Calculated properties

orthorhombic YCoAl4(150) (Cmcm), spin polarization neglected; DFT-r2SCAN; surface energy: 1.6 J m⁻²
CoP2 (Pa-3); DFT-r2SCAN; crystal density: 5.06 g cm⁻³; cohesion energy: 4.10 eV/atom; density of states at the Fermi level: 0.96 per eV per atom [measured: CoP2 (monoclinic, P21/c): density 5.08 g/cm³ (300 K)]
YFeO3 (P63cm); DFT-HSE06; E_form: -2.8 eV/atom
MnSiO3 (C2/c); r2SCAN+U; mean atomic volume: 12 Å³/atom [measured: MnSiO3 (P-1): volume 11.60 Å³/atom (diffraction)]
tetragonal W5Si2 (P4/mbm); DFT-r2SCAN; E_form: 0.0 eV/atom
orthorhombic La2GaP (Cmcm); DFT-r2SCAN; G-modulus: 34 GPa; Young's modulus (Y): 86 GPa
CsGaO2 (I-42d); r2SCAN+rVV10; bulk modulus K: 77 GPa
orthorhombic SrNiN (Pnma); DFT-r2SCAN; bulk modulus K: 75 GPa
PON (I212121); DFT-r2SCAN; magnetization M: 0.0 μB per atom
Cu5Ti5Ta4NbO25 (Pnma); DFT-r2SCAN; crystal density: 5.07 g cm⁻³; E_hull (compound itself excluded from the hull): 41 meV per atom; cohesion energy: 6.44 eV/atom; density of states at the Fermi level: 0.00 per eV per atom
LaFe4Al8 (I4/mmm); DFT-r2SCAN; crystal density: 4.83 g cm⁻³; E_hull (compound itself excluded from the hull): -10 meV per atom; cohesion energy: 4.28 eV/atom; density of states at the Fermi level: 0.49 per eV per atom
cubic MgZr2O2N2(310) (F-43m); DFT-r2SCAN; surface energy: 1.4 J m⁻²
MoF3 (Cmcm); r2SCAN+U; E_form: -2.8 eV/atom
trigonal V2MoSe6 (P3m1); r2SCAN+rVV10; mean atomic volume: 21 Å³/atom
diamond (carbon), spin polarization neglected; DFT-r2SCAN; crystal density: 3.54 g cm⁻³; cohesion energy: 7.50 eV/atom [measured: C (diamond, Fd-3m): density 3.51 g/cm³ (type IIa), cohesive energy 713 kJ/mol (heat of vaporisation)]
orthorhombic W3O8 (Cmmm); r2SCAN+U+rVV10; mean atomic volume: 13 Å³/atom
LaFeRuGe2 (I-4m2), no spin; DFT-r2SCAN; theoretical band-gap energy: 0.0 eV
V2MoO7 (P21/c); r2SCAN+U+rVV10; theoretical band-gap energy: 0.3 eV
cubic W3Mn2C (P4132); DFT-r2SCAN; G-modulus: 117 GPa; Young's modulus (Y): 301 GPa
tetragonal GeSiS4(110) (I-4); DFT-r2SCAN; surface energy: 0.5 J m⁻²
tetragonal Ta2IrSi (P42/n); DFT-r2SCAN; E_form: -0.7 eV/atom
monoclinic SrHf2CoP4 (P21/m); DFT-r2SCAN; crystal density: 6.59 g cm⁻³; E_hull (compound itself excluded from the hull): 152 meV per atom; cohesion energy: 5.14 eV/atom; density of states at the Fermi level: 0.28 per eV per atom
trigonal HfTiMnNiSi2(11-21) (P31m); r2SCAN+rVV10; surface energy: 2.5 J m⁻²
Li3Y2InF12 (C2/c); DFT-HSE06; theoretical band-gap energy: 7.6 eV